With PET-MAD-S 1.6 (machine-learned potential), we obtain for tetragonal GeBiGaS₄ [No. 119] (remark: without LO-TO splitting) an ω_max(Γ) of 259 cm⁻¹.

Calculations on hexagonal cobalt(II) selenide [No. 194] (pressurized to 3 GPa) with PBEsol (remark: without LO-TO splitting) yield an ω_max(Γ) of 266 cm⁻¹.

With LDA, we obtain for GaBP2 [R3m] (remark: without LO-TO splitting) an ω_max(Γ) of 737 cm⁻¹.

Calculations on Rb2Sr8Si3S5 [Fmm2] with MACE-MPA-0 (machine-learned potential) (remark: without LO-TO splitting) yield an ω_max(Γ) of 349 cm⁻¹.

With PBE, we obtain for HgZnSeTe [R3m] (remark: without LO-TO splitting) an ω_max(Γ) of 164 cm⁻¹.

With MACE-MPA-0 (machine-learned potential), we obtain for trigonal ScGa₂Al₃N₆ [No. 156] (remark: without LO-TO splitting) an ω_max(Γ) of 775 cm⁻¹.

With PBE, we obtain for wurtzite CdSe [P63mc] (remark: without LO-TO splitting) an ω_max(Γ) of 173 cm⁻¹.

With LDA, we obtain for NaAgSe [P4/nmm] (+1.5% biaxial strain in the (001) plane, other dimensions held) (remark: without LO-TO splitting) an ω_max(Γ) of 171 cm⁻¹.

Calculations on cubic NaCu₂ [No. 227] with LDA (remark: without LO-TO splitting) yield an ω_max(Γ) of 272 cm⁻¹.

Calculations on CsCl-type lithium auride with r²SCAN (remark: without LO-TO splitting) yield an ω_max(Γ) of 332 cm⁻¹.

Calculations on rhombohedral Cs₂HF [No. 166] (ε_[0001] = -1.2%, uniaxial) with LDA (remark: doubtful; without LO-TO splitting) yield an ω_max(Γ) of 636 cm⁻¹.

With MACE-MPA-0 (machine-learned potential), we obtain for tetragonal ZrMoN₂ [No. 123] (remark: without LO-TO splitting) an ω_max(Γ) of 419 cm⁻¹.

Calculations on trigonal Ga₆N₅P [No. 156] with GFN1-xTB (tight binding) (remark: without LO-TO splitting) yield an ω_max(Γ) of 471 cm⁻¹.

Calculations on rutile titanium dioxide [No. 136] (biaxially strained by +0.5% in the (001) plane) with r2SCAN+D3(BJ) (remark: without LO-TO splitting) yield an ω_max(Γ) of 812 cm⁻¹. As measured, unstrained TiO2 (rutile, P42/mnm) has a highest zone-centre phonon of 826 cm⁻¹ (B2g, highest Raman-active mode).

With r2SCAN+rVV10, we obtain for B2 rhodium aluminide (remark: without LO-TO splitting) an ω_max(Γ) of 295 cm⁻¹.

With SevenNet-0 (machine-learned potential), we obtain for orthorhombic ZrHfMn [No. 74] (remark: without LO-TO splitting) an ω_max(Γ) of 231 cm⁻¹.

Calculations on trigonal platinum disulfide [No. 164] with LDA (remark: without LO-TO splitting) yield an ω_max(Γ) of 336 cm⁻¹. As measured, PtS2 (P-3m1) has a highest zone-centre phonon of 343 cm⁻¹ (film, Raman).

With PET-OMAD-S (machine-learned potential), we obtain for a sheet of GeSe (+1.5% biaxial strain in its plane) (remark: without LO-TO splitting) an ω_max(Γ) of 234 cm⁻¹.

Calculations on trigonal TiSiC₂ [No. 156] ((112̄0)-plane biaxial strain: +1.6%, cell clamped out of plane) with PBEsol (remark: without LO-TO splitting) yield an ω_max(Γ) of 698 cm⁻¹.

With PBEsol, we obtain for orthorhombic TiTaC₂ [No. 59] (+4.5% [001]/[100] shear strain) (remark: without LO-TO splitting) an ω_max(Γ) of 724 cm⁻¹.

With PBEsol, we obtain for cubic In₄PAs₃ [No. 215] (remark: without LO-TO splitting) an ω_max(Γ) of 294 cm⁻¹.

Calculations on cubic MgIr₂Ge [No. 225] with vdW-DF-cx (remark: without LO-TO splitting) yield an ω_max(Γ) of 358 cm⁻¹.

With PBE, we obtain for CdHgSe2 [P-4m2] (on the lattice of ZnHgSe2) (remark: without LO-TO splitting) an ω_max(Γ) of 207 cm⁻¹.

With r²SCAN, we obtain for BaAu5 [P6/mmm] (remark: without LO-TO splitting) an ω_max(Γ) of 163 cm⁻¹.

With PET-OMat-S+D3(BJ) (machine-learned potential), we obtain for trigonal WMoS₂Te₂ [No. 156] (biaxially strained by +4.5% in the (0001) plane) (remark: without LO-TO splitting) an ω_max(Γ) of 383 cm⁻¹.

With PET-MAD-S 1.6 (machine-learned potential), we obtain for trigonal B₃NPAs [No. 156] (remark: without LO-TO splitting) an ω_max(Γ) of 1012 cm⁻¹.

With r²SCAN, we obtain for L12 Au₃Cu (ε_[001] = -1%, uniaxial) (remark: without LO-TO splitting) an ω_max(Γ) of 160 cm⁻¹.

Calculations on trigonal In₂Ga₂SSe₃ [No. 156] (ε_[112̄0] = -2%, uniaxial) with SevenNet-0+D3(BJ) (machine-learned potential) (remark: without LO-TO splitting) yield an ω_max(Γ) of 269 cm⁻¹.

Calculations on cubic boron arsenide ((001)-plane biaxial strain: +1%, cell clamped out of plane) with PBE (remark: without LO-TO splitting) yield an ω_max(Γ) of 666 cm⁻¹. Measurements on unstrained BAs (zinc blende, F-43m) find a highest zone-centre phonon of 698 cm⁻¹ (single crystal, 294 K, Raman spectroscopy).

With SevenNet-0 (machine-learned potential), we obtain for tetragonal barium zirconate [No. 140] (ε_[001] = -0.5%, uniaxial) (remark: without LO-TO splitting) an ω_max(Γ) of 782 cm⁻¹. When unstrained BaZrO3 (cubic perovskite, Pm-3m) is measured, the highest zone-centre phonon is 516 cm⁻¹ (single crystal, infrared reflectivity with Kramers-Kronig analysis).

With SevenNet-0+D3(BJ) (machine-learned potential), we obtain for rhombohedral Ru₄Ge₃Si [No. 146] (remark: without LO-TO splitting) an ω_max(Γ) of 342 cm⁻¹.

With PBEsol, we obtain for monoclinic Cd₃Zn₂S₃Se₂ [No. 8] (remark: without LO-TO splitting) an ω_max(Γ) of 313 cm⁻¹.